Computed values

| formula | symmetry | experiment | functional | result |
|---|---|---|---|---|
| CeCuSe2 | P21/c, #14 | volume = 22.62 Å³/atom (diffraction) | r2SCAN | cell volume per atom 22.8 A^3/atom |
| Ca2NiWO6 | C2/m | - | r2SCAN+U | enthalpy of formation -2.60 eV/atom |
| Mg6AuIn | P4/mmm, #123 | - | r2SCAN | reflectance (λ = 450 nm) 81 %; reflectance (λ = 550 nm) 82 %; reflectance (λ = 633 nm) 81 %; reflectance (λ = 650 nm) 81 % |
| CoSb3 | Im-3, #204 | electronic permittivity = 25 (skutterudite, approximate value) | r2SCAN shifted to the HSE06 gap | long-wavelength refractive index 4.81; electronic part of the relative permittivity (ε_el) 23.1; real refractive index (589 nm) 5.72; direct absorption onset at α = 1 μm⁻¹ 0.97 eV; calculated excess of the optical onset over the energy gap 0.23 eV; direct absorption onset at α = 10 μm⁻¹ 1.62 eV |
| In3PaF8 | Pm-3m, #221 | - | r2SCAN | ΔE(VB1–VB2) 0.00 eV |
| SrEuH2Br2 | P4mm | - | r2SCAN | onset of opposite-spin states below the top of the valence band 3.01 eV; energy separation between the spin-up and spin-down conduction band minima 0.20 eV |
| BaAg4In2 | I4/mcm, #140 | - | r2SCAN | C11 93.2 GPa; C12 44.3 GPa; C13 40.2 GPa; C33 135 GPa; C44 16.7 GPa; C66 9.8 GPa |
| SrCo2(PO4)2 | P-1, #2 | - | r2SCAN+U | Curie–Weiss temperature -1.1 K |